Computed values

| Crystal | Space group | Case | Functional | Remark | Result | experiment |
|---|---|---|---|---|---|---|
| sodium hafnium chloride Na$_{2}$Hf$_{3}$Cl$_{8}$ | R3m, #160 | - | PET-MAD-S 1.6 (machine-learned potential) | - | E$_{form}$ -1.74 eV/atom | - |
| TiAsCl | P3m1 | +2% biaxial strain in the (0001) plane | optB88-vdW | - | lowest q = 0 optical phonon frequency ν$_{opt}$ (minus sign if imaginary) 117.9 1/cm | - |
| WSSe | P3m1, #156 | lattice fixed to that of GeSSe | rev-vdW-DF2 | - | mean NN distance 2.507 angstrom; W-site bond length averaged over the 6 nearest neighbours 2.530 angstrom | - |
| IrRhCo2 | R-3m | - | revTPSS | - | density of states within about 0.2 eV of the Fermi energy 1.368 states/eV per atom; mean carrier speed at the Fermi energy 3.584 10⁵ m/s; spin polarization P close to the Fermi level -18.84 %; maximum atom-resolved spin moment 1.709 μB | - |
| RuNiAl2 | P4mm | +1.5% uniaxial strain along [001] | DFT-PBE | - | density of states within about 0.4 eV of the Fermi energy 0.481 states/eV per atom; strain energy E$_{s}$ 2.102 meV/atom; uniaxial stress (+ tensile, − compressive) 3.437 GPa | - |
| Cs2PbSnBr6 | Fm-3m | - | HSE06@PBE | - | theoretical minimum direct band gap 1.497 eV | - |
| intermetallic FeRh$_{2}$Ni | P$\bar{6}$m2, #187 | - | DFT-PBEsol | doubtful | density of states within about 0.2 eV of the Fermi energy 1.781 states/eV per atom; mean carrier speed at the Fermi energy 2.512 10⁵ m/s | - |
| ordered Ga$_{0.25}$Al$_{0.75}$As | Pm, #6 | - | DFT-PBE | - | electron effective mass 0.10 m_0 | - |
| GeSiO4 | Cmmm | at 2 GPa | rigid-ion Morse (force field) | - | volume per atom 8.8 Å^3/atom | - |
| CdHg2SeTe2 | P3m1 | - | DFT-PBE | - | E$_{form}$ -0.29 eV/atom | - |
| sodium bromide NaBr | P6$_{3}$/mmc, #194 | starting prototype: wurtzite | DFT-r2SCAN | - | volume per atom 31.7 Å^3/atom | NaBr (Fm-3m): volume 26.65 Å³/atom (305 K, diffraction) |
| tin molybdenum oxide SnMoO$_{5}$ | P2$_{1}$/m, #11 | - | HSE06@PBE | - | theoretical minimum direct band gap 4.556 eV | - |